crystal & symmetry & system & theory & remark & result & expt. \\
\hline
defect chalcopyrite zinc indium telluride & - & at 1.5 GPa & HSE06@PBE & - & calculated Eg (direct) 1.629 eV & ZnIn2Te4 (I-4) at ambient pressure: smallest direct gap 1.87 eV (reflectivity) \\
HfTiGe2O8 & C222, #21 & - & PBEsol & - & atomic volume 11.7 Å3/atom & - \\
Ga2Al3P2As3 & Cm, #8 & +3.6% biaxial strain in the (001) plane & PET-OMat-S (machine-learned potential) & - & atomic volume 23.4 Å3/atom & - \\
NiGaZn2 & P4/mmm, #123 & - & PBEsol & doubtful & mean magnitude of the group velocity on the Fermi surface 6.804 10⁵ m/s & - \\
BaTi2O5 & C2/m & -1.5% biaxial strain in the (001) plane & PBE & - & effective mass of electrons 0.82 m₀ & - \\
Mn2AuAl & Pmmm, #47 & +1.5% biaxial strain in the (001) plane, other dimensions held & PBEsol & doubtful & energy difference ΔE with respect to the unstrained lattice 4.769 meV per atom & - \\
Fe3Co10Pd & P3m1 & - & PBEsol & - & calculated density 9.387 g/cc; average nearest-neighbor distance 2.446 Å; a 2.492 Å; c lattice constant 28.39 Å; ⟨dNN⟩ (Pd site, 12-fold coordination) 2.566 Å & - \\
ordered ZrSe0.5Te1.5 & P3m1, #156 & - & optB88-vdW & doubtful & density of states within about 0.2 eV of the Fermi energy 0.238 states/eV per atom & - \\
Fe5Co3Ni2 & P4/mmm, #123 & - & PET-OMat-S (machine-learned potential) & - & formation energy per atom -0.01 eV per atom & - \\
ErGdNiSb2 & P6_3mc, #186 & - & PBE+U & - & formation energy per atom -0.95 eV per atom & - \\
GeSi2 & Cm, #8 & - & PET-MAD-S 1.6 (machine-learned potential) & - & atomic volume 21.0 Å3/atom & - \\
Mg3Au3GaSb & R3m, #160 & - & MACE-MPA-0 (machine-learned potential) & - & atomic volume 20.9 Å3/atom & - \\
c-hafnia & - & - & SevenNet-l3i5 (machine-learned potential) & - & atomic volume 10.9 Å3/atom & volume 11.15 Å³/atom (diffraction) \\
Mn3Ni & Pm-3m & - & PBEsol & doubtful & density of states within about 0.2 eV of the Fermi energy 1.348 states/eV per atom; mean magnitude of the group velocity on the Fermi surface 2.720 10⁵ m/s; G_VRH 157.9 GPa; E_VRH 402.5 GPa; C11 429.0 GPa; C12 231.4 GPa & - \\
matlockite-type BaFCl & P4/nmm, #129 & at 3 GPa & PBEsol & - & effective mass of electrons 0.52 m₀ & - \\
L21 AuAgZn2 & - & - & PBEsol & - & C44 64.39 GPa; VRH Poisson's ratio 0.406 & - \\
L12 LaTl3 & Pm-3m & - & PBE & - & density of states within about 0.2 eV of the Fermi energy 0.585 states/eV per atom; mean magnitude of the group velocity on the Fermi surface 5.872 10⁵ m/s; G_VRH 19.66 GPa; E_VRH 51.38 GPa; C11 64.38 GPa; C12 34.24 GPa & - \\
PdPtGeSi & Pm & on the lattice of NiPtGeSi & BLYP & - & calculated electronic band gap 0.00 eV & - \\
ScCu2AlO4 & P-3m1, #164 & - & PBE+U+D3(BJ)-ATM & - & minimum optical phonon frequency ω_min at the Γ point (imaginary modes negative) 51.24 1/cm & - \\
Sb2SeTe2 & - & sheet, +2% biaxial strain in its plane & HSE06@PBE & doubtful & electron affinity χ 4.34 eV & - \\
CdHgBr4 & P-4m2 & - & PBE+D3 & - & atomic volume 33.7 Å3/atom & - \\
Sr2InTaO6 & Fm-3m & - & PBE & - & atomic volume 14.0 Å3/atom & volume 13.84 Å³/atom (diffraction) \\
Li8NbO6 & R-3 & - & LDA & - & atomic volume 8.4 Å3/atom & - \\
GeTe2 (germanium ditelluride) & P4_2/nmc, #137 & - & optB86b-vdW & - & calculated electronic band gap 0.00 eV & GeTe2 (phase not stated): optical gap 0.7 eV (film, crystallised by annealing at 200 C, 100 nm thick, Tauc plot) \\